Calculated properties

1. delafossite copper scandium oxide (#166): GW (G0W0 from PBE) calculated smallest direct gap 3.486 eV [lab value: optical gap 3.88 eV (3-layer polytype, powder, UV-vis absorption spectra)]
2. cubic barium titanate, +2% biaxial strain in the (111) plane: r²SCANh calculated smallest direct gap 2.795 eV [lab value: unstrained BaTiO3 (Pm-3m): band gap 3.41 eV (thermal gap from high-temperature equilibrium conductivity (above 600 C), conductivity minimum vs PO2)]
3. Si7 Sn1 (#215), on the lattice of GeSi7: GGA-PBE (remark: doubtful: the gap is so narrow that the bands may be crossed or inverted) calculated smallest direct gap 0.093 eV
4. BiSbSTe2, sheet, -0.5% biaxial strain in its plane: revPBE calculated smallest direct gap 1.162 eV